Simulation summary

Pb2B2O5 in P1 by DFT (r2SCAN) -> maximum polar-mode LO frequency ω_LO 1381 cm^-1
In2VTe4 in P-3m1, at 600 K by r²SCAN+rVV10 -> median MFP of heat-carrying phonons 28 nm, median v_g of heat-carrying phonons 1.6 km/s, median phonon lifetime (heat-carrying modes) 18 ps
Rb3SbS3 in P2_13, no. 198 by r²SCAN+rVV10 and r²SCAN -> largest longitudinal component of the piezoelectric stress tensor in any direction 0.04 C/m2, longitudinal d_max 2.6 pC/N, largest shear piezoelectric modulus d 4.6 pC/N, absolute hydrostatic piezoelectric constant d_h 0.0 pC/N, longitudinal piezoelectric g constant maximised over direction 39.5 mV m/N, maximum thickness-mode electromechanical coupling coefficient k_t² 0.1 %
RuCaO4 in Pbcn, no. 60 by DFT (r2SCAN) -> average on-site harmonic force constant for calcium 108 N/m, average on-site harmonic force constant for ruthenium 643 N/m, average on-site harmonic force constant for oxygen 217 N/m
CuAu-ordered In0.5Ga0.5P, mobile electrons by r²SCAN with spin–orbit coupling -> Seebeck coefficient (1e+18 cm⁻³ doping, 900 K) -493 μV/K, Seebeck coefficient (1e+19 cm⁻³ doping, 900 K) -311 μV/K, Seebeck coefficient (1e+20 cm⁻³ doping, 900 K) -177 μV/K
α-MoB2 in P6/mmm by DFT (r2SCAN) -> percent change in lattice parameter a per 1% change in volume 0.27, percent change in lattice parameter c per 1% change in volume 0.46
B2 IrSc in Pm-3m, no. 221, mobile electrons by r²SCAN with spin–orbit coupling (remark: The undoped crystal's own electrons and holes change the coefficient by 10 μV/K or more up to 10²¹ per cm³ at 300 K, up to 10²¹ at 600 K and up to 10²¹ at 900 K, and the second set's often at heavier doping and lower temperature too. Those values, of which some even have their sign reversed, hang on the overlap, and on giving electrons and holes the same relaxation time. HSE06 gives these bands no gap) -> Seebeck coefficient (1e+18 cm⁻³ doping, 300 K) 10 μV/K, Seebeck coefficient (1e+19 cm⁻³ doping, 300 K) 10 μV/K, Seebeck coefficient (1e+20 cm⁻³ doping, 300 K) 10 μV/K, Seebeck coefficient (1e+21 cm⁻³ doping, 300 K) -12 μV/K
SnGe3 in P-4m2 by DFT (r2SCAN) -> compressive thermal stress along a per unit temperature rise in a fixed cell at 300 K 1.2 MPa/K, thermal pressure coefficient along the b axis at 300 K 1.2 MPa/K, temperature derivative of thermal pressure in the c direction at 300 K 1.2 MPa/K
rock-salt YSb in Fm-3m, electrons by r²SCAN with spin–orbit coupling (remark: The undoped crystal's own electrons and holes change the coefficient by 10 μV/K or more up to 10²⁰ per cm³ at 300 K, up to 10²¹ at 600 K and up to 10²¹ at 900 K, and the second set's often at heavier doping and lower temperature too. Those values hang on the overlap, and on giving electrons and holes the same relaxation time. r2SCAN can close a real gap. HSE06 gives these bands no gap) -> maximum power factor divided by relaxation time at 300 K 1.5 ×10¹⁰ W/(m K² s), maximum power factor divided by relaxation time at 600 K 6.0 ×10¹⁰ W/(m K² s), maximum power factor divided by relaxation time at 900 K 13 ×10¹⁰ W/(m K² s)
BaMnP2O8 in C2/m, no. 12, at 600 K by r²SCAN+U -> κ_L ∥ a (within one 100 nm grain) 1.6 W m⁻¹ K⁻¹, lattice thermal conductivity κ_L of an individual 100 nm crystallite along the b axis 2.5 W m⁻¹ K⁻¹, lattice contribution to the thermal conductivity along c within one grain of size 100 nm 1.1 W m⁻¹ K⁻¹
Ga2Se2S in I41md, at 600 K by r²SCAN+rVV10 -> κ_L ∥ a (within one 100 nm grain) 1.0 W m⁻¹ K⁻¹, lattice thermal conductivity κ_L of an individual 100 nm crystallite along the b axis 1.0 W m⁻¹ K⁻¹, lattice contribution to the thermal conductivity along c within one grain of size 100 nm 0.74 W m⁻¹ K⁻¹
TaLiSiO5 in C2/c, no. 15 by DFT (r2SCAN) -> cell volume per atom 11.9 Å3/atom [experiment: TaLiSiO5 (P21/c): volume = 11.91 Å³/atom (diffraction)]
BaO2 in P21/c by DFT (r2SCAN) (remark: without LO-TO splitting) -> highest Γ-point phonon frequency 889 cm^-1 [experiment: BaO2 (I4/mmm): highest zone-centre phonon = 843 cm⁻¹ (powder, Raman)]
orthorhombic magnesium germanium nitride, at 600 K by DFT (r2SCAN) -> median MFP of heat-carrying phonons 99 nm, median v_g of heat-carrying phonons 4.2 km/s, median phonon lifetime (heat-carrying modes) 21 ps
InAgTeSe in Cc, no. 9 by DFT (r2SCAN) -> (∂E_g/∂T)_V at 300 K 0.01 meV/K, electron-phonon zero-point renormalization of the band gap (fixed lattice) -21 meV, electron-phonon renormalization of the band gap at 300 K (fixed lattice) -11 meV
MoNb2O6 in P2/c, no. 13 by r²SCAN+U -> one-dimensional rms displacement of Nb atoms at 0 K 0.034 Å, one-dimensional rms displacement of Mo atoms at 0 K 0.031 Å, one-dimensional rms displacement of O atoms at 0 K 0.054 Å
MnNiSe2 in P-3m1, no. 164, at 300 K by DFT (r2SCAN) -> frequency at which the normalised accumulated lattice thermal conductivity reaches 50% 88 cm^-1, frequency at which the normalised accumulated lattice thermal conductivity reaches 90% 152 cm^-1
SnHfO4 in I-4m2, no. 119 by DFT (r2SCAN) -> u_rms of Hf along c at 298 K 0.059 Å, rms displacement of Hf perpendicular to c at 298 K 0.060 Å, u_rms of Sn along c at 298 K 0.059 Å, rms displacement of Sn perpendicular to c at 298 K 0.060 Å, u_rms of O along c at 298 K 0.072 Å, rms displacement of O perpendicular to c at 298 K 0.090 Å
W3Ti in Fm-3m, no. 225 by DFT (r2SCAN) -> average linear TEC at T = 1000 K 5.9 ×10⁻⁶ K⁻¹, average linear TEC at T = 1300 K 6.0 ×10⁻⁶ K⁻¹
monoclinic barium magnesium disilicate, valence-band holes by HSE06 with spin–orbit coupling -> Seebeck coefficient (1e+18 cm⁻³ doping, 600 K) 779 μV/K, Seebeck coefficient (1e+19 cm⁻³ doping, 600 K) 580 μV/K, Seebeck coefficient (1e+20 cm⁻³ doping, 600 K) 382 μV/K, Seebeck coefficient (1e+21 cm⁻³ doping, 600 K) 190 μV/K
NiAs-type magnesium selenide in P6_3/mmc, no. 194 by DFT (r2SCAN) -> one-dimensional rms displacement of Mg atoms at 298 K 0.105 Å, one-dimensional rms displacement of Se atoms at 298 K 0.086 Å
La3NTe3 in C2/m, no. 12 by r²SCAN+rVV10 (remark: has imaginary modes) -> phonon ω_min (imaginary modes negative) -11 cm^-1, phonon cut-off frequency ν_max 503 cm^-1, maximum longitudinal phonon frequency at the Gamma point 503 cm^-1
TiFeIrGa in F-43m, at 300 K by DFT (r2SCAN) -> median MFP of heat-carrying phonons 59 nm, median v_g of heat-carrying phonons 2.7 km/s, median phonon lifetime (heat-carrying modes) 18 ps
yttrium oxychloride in R-3m, no. 166 by r²SCAN+rVV10 -> cell volume per atom 19.2 Å3/atom [experiment: YOCl (P4/nmm): volume = 16.75 Å³/atom (diffraction)]